Simulation summary

SrCoRuO5 (P21/c, No. 14) / hybrid DFT (HSE06) / atomic volume: 12 A^3/atom
Li2BeI4 (I-42m, No. 121) / r2SCAN+rVV10 / atomic volume: 33 A^3/atom
La4Zn2O (I4/mmm) / DFT (r2SCAN) / atomic volume: 27 A^3/atom
Fe2WO6 (P42/mnm, No. 136) / r2SCAN+U / atomic volume: 11 A^3/atom; vs observed: Fe2WO6 (Pbcn): volume = 10.59 Å³/atom (diffraction)
Fe6AlGe (P4/mmm, No. 123) / DFT (r2SCAN) / atomic volume: 12 A^3/atom
ScPdBi (P63/mmc) / DFT (r2SCAN) / atomic volume: 21 A^3/atom
Hf2AlSi (Amm2, No. 38) / DFT (r2SCAN) / atomic volume: 18 A^3/atom
ordered Hg0.25Zn0.75Se (Pmn21, No. 31) / hybrid DFT (HSE06) / atomic volume: 25 A^3/atom
Mn2Ga3 (P4/m, No. 83) / DFT (r2SCAN) / atomic volume: 14 A^3/atom
SrVO3 (P4/mbm) / r2SCAN+U / atomic volume: 12 A^3/atom; vs observed: SrVO3 (Pm-3m): volume = 11.32 Å³/atom (diffraction)
Ba2CeMnO5 (Imma, No. 74) / r2SCAN+U / atomic volume: 17 A^3/atom
Heusler Ni2ZnGe / r2SCAN+rVV10 / atomic volume: 12 A^3/atom
Hg3Bi4Sb2 (P-1, No. 2) / r2SCAN+rVV10 / atomic volume: 31 A^3/atom
FeCrO3 (R-3, No. 148) / DFT (r2SCAN) / atomic volume: 10 A^3/atom
CoNi4 (I4/mmm, No. 139) / DFT (r2SCAN) / atomic volume: 11 A^3/atom
FeSn2 (I4/mcm) / DFT (r2SCAN) / atomic volume: 19 A^3/atom; vs observed: volume = 18.97 Å³/atom (diffraction)
BaInPb (P63/mmc, No. 194) / DFT (r2SCAN) / atomic volume: 36 A^3/atom
Ge5Se4S (C2/m) / r2SCAN+rVV10 / atomic volume: 21 A^3/atom
güggenite (Cu2MgO3) / r2SCAN+U+rVV10 / atomic volume: 10 A^3/atom; vs observed: volume = 9.94 Å³/atom (diffraction)
LiMgVO4 (Cmcm) / DFT (r2SCAN) / atomic volume: 11 A^3/atom; vs observed: volume = 10.80 Å³/atom (293 K, diffraction)
spinel magnesium chromite / DFT-PBEsol / atomic volume: 10 A^3/atom; vs observed: volume = 10.32 Å³/atom (293 K, diffraction)
Ti6O (P-31c) / DFT (r2SCAN) / atomic volume: 15 A^3/atom; vs observed: volume = 15.49 Å³/atom (diffraction)
Fe3NiP2 (Pmc21, No. 26) / DFT (r2SCAN) / atomic volume: 11 A^3/atom
RbGe3As3 (Pnma) / DFT (r2SCAN) / atomic volume: 28 A^3/atom
Li3Mg5PbBi3 (R3m, No. 160) / DFT (r2SCAN) / atomic volume: 26 A^3/atom
DyNiZn (Pnma) / DFT (r2SCAN) / atomic volume: 17 A^3/atom
Mn4Fe2Ga3 (P-3m1) / DFT (r2SCAN) / atomic volume: 14 A^3/atom
Mn2SiB2 (P4/mbm, No. 127) / DFT (r2SCAN) / atomic volume: 9 A^3/atom
Ca4Sb2Te (I-42d, No. 122) / r2SCAN+rVV10 / atomic volume: 30 A^3/atom
Cr6O11 (P-1, No. 2) / r2SCAN+U / atomic volume: 10 A^3/atom
Ca3ScAu4 (Im-3m, No. 229) / DFT (r2SCAN) / atomic volume: 22 A^3/atom
B1 calcium polonide / DFT (r2SCAN) / atomic volume: 35 A^3/atom